Computed values

With EAM (force field), we obtain for FeCoPd<sub>2</sub> intermetallic (No. 47) an incompressibility of 186 GPa.
With MACE-MPA-0 (machine-learned potential), we obtain for BaGeO3 (Amm2) (on the lattice of BaSiO3) an incompressibility of 103 GPa.
Calculations on ThPt<sub>3</sub> intermetallic (No. 221) with DFT (r2SCAN) yield an incompressibility of 188 GPa.
With MACE-MPA-0 (machine-learned potential), we obtain for indium aluminum phosphide (In<sub>2</sub>AlP<sub>3</sub>) (No. 119) an incompressibility of 79 GPa.
With SevenNet-0 (machine-learned potential), we obtain for Ge<sub>2</sub>HfSi<sub>2</sub>Ta (No. 5) an incompressibility of 147 GPa.
With PET-OMAD-S (machine-learned potential), we obtain for platinum silicide (No. 221) an incompressibility of 190 GPa.
With MACE-MPA-0 (machine-learned potential), we obtain for CMoSiV (No. 156) an incompressibility of 176 GPa.
Calculations on InGaSe2 (R3m) with PBE+D3(BJ) yield an incompressibility of 29 GPa.
With MACE-MPA-0 (machine-learned potential), we obtain for tungsten rhenium sulfide (WReS<sub>6</sub>) (No. 83) an incompressibility of 86 GPa.
With PBE+D3, we obtain for silicon diarsenide (No. 205) (on the lattice of SiP2) an incompressibility of 178 GPa.
With DFT-PBEsol, we obtain for GeSi<sub>7</sub> (No. 121) an incompressibility of 91 GPa.
With DFT-PBEsol, we obtain for BaZrSe3 (Pnma) an incompressibility of 49 GPa.
With DFT-PBEsol, we obtain for C<sub>3</sub>Mo<sub>2</sub>SiZr<sub>2</sub> (No. 186) an incompressibility of 239 GPa.
With PET-OMat-S+D3(BJ) (machine-learned potential), we obtain for β-indium monoselenide an incompressibility of 28 GPa. As measured, InSe (3-layer polytype, R3m) has a bulk modulus of 35 GPa (ultrasonic measurement).
With PBE+D3, we obtain for CGe<sub>2</sub>O<sub>2</sub> (No. 119) an incompressibility of 62 GPa.
With MACE-MPA-0 (machine-learned potential), we obtain for LaPdGa<sub>2</sub> intermetallic (No. 65) an incompressibility of 71 GPa.
Calculations on Fe<sub>4</sub>PtNi<sub>3</sub> intermetallic (No. 139) with PET-OMat-S (machine-learned potential) yield an incompressibility of 171 GPa.
With MACE-MPA-0 (machine-learned potential), we obtain for γ′-AlCo<sub>3</sub> an incompressibility of 163 GPa.
Calculations on MnFeNi2 (Pmm2) with MACE-MPA-0 (machine-learned potential) yield an incompressibility of 150 GPa.
With PBE+D3(BJ), we obtain for B<sub>4</sub>N<sub>3</sub>P (No. 187) an incompressibility of 107 GPa.
With DFT-PBE, we obtain for AsIn<sub>2</sub>P (No. 160) an incompressibility of 54 GPa.
Calculations on cubic zinc selenide with SevenNet-0+D3(BJ) (machine-learned potential) yield an incompressibility of 65 GPa. As measured, it has a bulk modulus of 62.5 GPa.
With SevenNet-l3i5 (machine-learned potential), we obtain for InAlGa2O6 (Cm) (remark: doubtful: the cell is unstable against strain in DFT) an incompressibility of 98 GPa.
Calculations on gallium aluminum antimonide (Ga<sub>2</sub>AlSb<sub>3</sub>) (No. 156) with DFT-PBEsol yield an incompressibility of 53 GPa.